DFT results

crystal, space group, system, functional, remark, result, measured
ScNbO4, I-4m2, -, DFT (r2SCAN), -, volume 13 Å³ per atom, -
La₃ScO₆ (lanthanum scandium oxide), "R3, rhombohedral", -, B3LYP, -, calculated band gap 5.4 eV, -
intermetallic AuScZn₂, "Fm3̄m, cubic", on the lattice of AuAgZn2, DFT (r2SCAN), -, lowest optical phonon at the zone centre (negative if imaginary) 125.5 cm⁻¹, -
ScHfH₄ (scandium hafnium hydride), "R3̄m, rhombohedral", -, DFT-LDA, -, density of states within about 0.2 eV of the Fermi level 0.222 states/eV per atom, -
intermetallic TaTiRu₃Co₃, "P4mm, tetragonal", "-3% biaxial strain in the (001) plane, other dimensions held", PET-OMat-S (machine-learned potential), -, "energy relative to the unstrained cell 38.29 meV/atom; mean in-plane stress, positive in tension -17.00 GPa", -
TiNiSi, F-43m, -, DFT (PBE), -, elastic constant C44 102.3 GPa; Poisson's ratio (Hill average) 0.253; longitudinal speed of sound in a polycrystal 7.364 km/s; transverse speed of sound in a polycrystal 4.233 km/s; elastic Debye temperature 574.7 K, -
BiGaSe₂Te, -, sheet, DFT-LDA, doubtful, electron affinity 5.5 eV, -
Li₂CdSiS₄, "I4̄, tetragonal", -1% uniaxial strain along [001], DFT (r2SCAN), -, volume 21 Å³ per atom, -
Sn₂GeTe₃, "P3̄m1, trigonal", -, DFT (PBE), doubtful: the gap is so narrow that the bands may be crossed or inverted, calculated band gap 0.1 eV, -
GeSi2, C2/m, -3% biaxial strain in the (001) plane, PET-MAD-S 1.6 (machine-learned potential), -, volume 20 Å³ per atom, -
Sr2BiTaO6, Amm2, +1% biaxial strain in the (010) plane, DFT (PBEsol), -, calculated smallest direct gap 1.478 eV, -
yttrium(III) nitride, "P6₃/mmc, hexagonal", -, hybrid DFT (HSE06), -, calculated smallest direct gap 1.976 eV, "YN (Fm-3m): smallest direct gap 1.45 eV (powder, optical absorption edge)"